Simulation summary

carbon dioxide (R-3c, rhombohedral), at 1 GPa / rVV10 / atomic volume 12.9 Å3/atom; vs expt.: CO2 (Pa-3) at ambient pressure: volume = 14.82 Å³/atom (150 K, diffraction)
GeSe3Tl2 (P-1, triclinic) / PET-MAD-S 1.6 (machine-learned potential) / atomic volume 30.4 Å3/atom
NTi3Zr3 (P1, triclinic) / MACE-MPA-0 (machine-learned potential) / atomic volume 18.1 Å3/atom
B2In2N5Sc (R3m, rhombohedral) / PET-OMat-S (machine-learned potential) / atomic volume 11.7 Å3/atom
ordered In0.625Ga0.375Bi (C2/m, monoclinic) / HSE06 / atomic volume 28.8 Å3/atom
GaS3Sb (R3m, rhombohedral) / rev-vdW-DF2 / atomic volume 21.5 Å3/atom
CaFeP2Ru (I-4m2, tetragonal) / MS-B86bl / atomic volume 15.5 Å3/atom
Li2ZnBr2I2 (P1), -1% uniaxial strain along [010] / MACE-MPA-0 (machine-learned potential) / atomic volume 32.8 Å3/atom
Ti6C5O (C2/m) / PBEsol / atomic volume 9.8 Å3/atom
C4NbRu5 (P4/mmm, tetragonal) / HSE06 / atomic volume 10.6 Å3/atom
Ca2CoI6 (P-31m, trigonal), at 1 GPa / r²SCAN+rVV10 / atomic volume 35.7 Å3/atom
Sr2AuO2I (R-3m) / MACE-MPA-0 (machine-learned potential) / atomic volume 25.6 Å3/atom
BC3Nb3 (Imm2, orthorhombic) / r²SCAN / atomic volume 10.6 Å3/atom
CoPt3Si8Ti2W2 (C2/m, monoclinic), at 4 GPa / SevenNet-0 (machine-learned potential) (remark: doubtful: it relaxed to a cell whose proportions differ from the given one's by over 8%) / atomic volume 14.2 Å3/atom
PbGe2Si5 (Pmm2) / r²SCAN / atomic volume 22.8 Å3/atom
Cu5Pt3 (Cmmm, orthorhombic) / SevenNet-l3i5 (machine-learned potential) / atomic volume 13.4 Å3/atom
AlCu2GaS4 (P1, triclinic) / MACE-MPA-0 (machine-learned potential) / atomic volume 19.1 Å3/atom
O7PbSi2Zr (C2, monoclinic) / HSE06 / atomic volume 13.1 Å3/atom
Zr2InN (P63/mmc), -0.8% biaxial strain in the (0001) plane / r²SCAN / atomic volume 17.3 Å3/atom
chalcostibite copper antimony disulfide, -3.6% uniaxial strain along [010] / CHGNet 0.3.0+D3(BJ) (machine-learned potential) (remark: doubtful: it relaxed to a cell whose proportions differ from the given one's by over 8%) / atomic volume 19.5 Å3/atom; vs expt.: unstrained CuSbS2 (Pnma): volume = 20.70 Å³/atom (diffraction)
Co2HfSc2Zr2 (P1, triclinic), -2% uniaxial strain along [100] / PBEsol / atomic volume 18.6 Å3/atom
PdSbU (P6_3/mmc, hexagonal) / MACE-MPA-0 (machine-learned potential) / atomic volume 20.8 Å3/atom
C3HClO3 (P21/c) / r²SCAN+D3(BJ) / atomic volume 13.1 Å3/atom
CoPtSi2 (Pmc2_1, orthorhombic) / rVV10 / atomic volume 13.8 Å3/atom
AgBi2Pd9 (P4/mmm, tetragonal), at 6 GPa / r²SCAN+SOC / atomic volume 16.0 Å3/atom
Co2PtNi8 (C2/m) / PBEsol / atomic volume 10.9 Å3/atom
In3Ga2BSb6 (P3m1) / PBEsol / atomic volume 29.6 Å3/atom
Pt2SSe5Sn (P3m1, trigonal) / r²SCAN+D3(BJ) / atomic volume 22.4 Å3/atom
TaAu5 (P4/mmm), +0.75% uniaxial strain along [100] / PET-OMat-S (machine-learned potential) / atomic volume 17.9 Å3/atom
B2Mn5 (C2/c, monoclinic) / r²SCAN (remark: doubtful) / atomic volume 10.7 Å3/atom
K2NiO4Pb (P2/m, monoclinic), spins alternating (001) planes / r²SCAN / atomic volume 14.0 Å3/atom
AgCu3Pd2 (P4/mmm, tetragonal) / HSE06 / atomic volume 13.9 Å3/atom